Simulation summary

* ClGdH2O2 (P21/m): an estimate of Ce³⁺'s light (PBEsol ΔSCF and a learned potential's force constants, scaled to measurement) estimated Ce³⁺ 5d→4f emission energy 3.25 eV
* barium chlorapatite (Ba5(PO4)3Cl): an estimate of Ce³⁺'s light (r2SCAN+U ΔSCF and a learned potential's force constants, scaled to measurement) estimated Ce³⁺ 5d→4f emission energy 3.49 eV